At the DFT-r2SCAN level, CSi7 [Amm2] (+2.4% biaxial strain in the (100) plane, other dimensions held) shows a mean nearest-neighbour distance of 2.178 angstrom, a min. C–1NN distance of 2.039 angstrom and a longest C–X distance (X = first-shell neighbor) of 2.156 angstrom.
According to DFT-PBEsol, CoCu [Pmm2] (-1.5% equibiaxial strain in (001)) has a volume per atom of 10.8 A^3/atom.
According to DFT (LDA), K2BiAsSnS6 [P3] has a directionally averaged hole effective mass (harmonic mean) of 0.808 m_0.
At the PET-OMAD-S+D3(BJ) (machine-learned potential) level, InGa2Sb3 [P3m1] shows a lowest optical-branch frequency at the BZ center (negative for an imaginary mode) of 29.87 cm⁻¹.
According to DFT-HSE06, Pb2HfTiO6 [P4mm] (+3% biaxial strain in the (001) plane) has a calculated minimum direct band gap of 4.142 eV.
At the MACE-MPA-0 (machine-learned potential) level, AgSbSeTe [P3m1] (+1% equibiaxial strain in (0001)) shows an E_strained − E_unstrained of 1.159 meV per atom and an average in-plane stress (tensile positive) of 0.683 GPa.
According to PET-MAD-S 1.6 (machine-learned potential), ScCu2 [I4/mmm] (+0.8% equibiaxial strain in (001)) has a volume per atom of 15.1 A^3/atom.
Measurements on Se (P21/c) at ambient pressure find a volume of 29.25 Å³/atom (150 K, diffraction). At the DFT-r2SCAN level, Se [C2/m] (at p = 1 GPa) shows a volume per atom of 22.5 A^3/atom.
At the GFN1-xTB (tight binding) level, GeBi4Te7 [P-3m1] (uniaxially strained by -2.25% along [1-100], zero transverse strain) (remark: without LO-TO splitting) shows a maximum zone-center phonon frequency (no LO-TO splitting) of 198 cm⁻¹.
At the SevenNet-l3i5 (machine-learned potential) level, LuTi2S4I [P4/mmm] shows a volume per atom of 26.1 A^3/atom.
At the DFT-PBE level, TaNbAsP [P3m1] (+2.4% shear deformation between [11-20] and [0001]) shows a density of states N(E) averaged over approximately EF ± 0.2 eV of 0.194 states/eV per atom, an E_strained − E_unstrained of 5.457 meV per atom and a shearing stress of 4.325 GPa.
At the PBE+D3(BJ) level, Re2Se3Te [P3m1] shows a mean nearest-neighbour distance of 2.549 angstrom, an a of 3.327 angstrom and a ⟨d⟩ from the Re site to its 6 NNs of 2.572 angstrom.
According to DFT-PBE, PbFe2SnO6 [P4/mmm] (at p = 1.5 GPa) has a magnetic moment per atom of 0.66 μ_B/atom.
According to DFT-HSE06, a sheet of PbBi2Te4 has an E_vac − E_CBM of 4.40 eV.
At the HSEsol level, a two-dimensional structure of VTe2 shows a magnetic moment per atom of 0.33 μ_B/atom.
At the LDA+SOC level, TiRh [P4/mmm] (-3% biaxial strain in the (110) plane, other dimensions held) shows a density of states N(E) averaged over approximately EF ± 0.2 eV of 1.206 states/eV per atom and a Fermi-surface average of vF of 3.698 10⁵ m/s.
At the SevenNet-0 (machine-learned potential) level, MnFe2Ni9 [P-3m1] shows a Hill-averaged shear modulus GH of 58.20 GPa, a polycrystalline Young's modulus (Hill) of 157.6 GPa, an elastic stiffness coefficient c11 of 274.0 GPa, an elastic stiffness coefficient c12 of 143.7 GPa, an elastic stiffness coefficient c13 of 126.3 GPa and an elastic stiffness coefficient c33 of 277.7 GPa.
At the PET-OMat-S (machine-learned potential) level, In3SbAs2 [Imm2] shows a formation energy per atom of -0.18 eV/atom.
According to DFT-PBEsol, KLaTi2O6 [I-42m] has a calculated bandgap of 1.98 eV.
According to PET-OMAD-S (machine-learned potential), TaNbC2 [P-3m1] has a bulk elastic modulus of 286 GPa.
At the DFT-PBE level, YInAlN3 [I4mm] shows a volume per atom of 12.4 A^3/atom.
According to PW91, NaF [Pm-3m] has a directionally averaged hole effective mass (harmonic mean) of 2.696 m_0.
Experiment gives unstrained WSe2 (P63/mmc) a = 3.286 Å (synchrotron powder XRD). Experiment gives unstrained WSe2 (hexagonal, P63/mmc) a density of 9.2 g/cm³ (298 K). At the PBE+D3(BJ) level, 2H-WSe2 (-2.4% equibiaxial strain in (0001)) shows an a of 3.199 angstrom, a cell length c of 12.89 angstrom, a crystallographic density Dx of 9.934 g/cm³, a mean nearest-neighbour distance of 2.521 angstrom, a min. Se–1NN distance of 2.521 angstrom and a longest Se–X distance (X = first-shell neighbor) of 2.521 angstrom.
At the vdW-DF-C09 level, HfGeO4 [P-4m2] (on the lattice of HfSnO4) shows a calculated minimum direct band gap of 0.404 eV.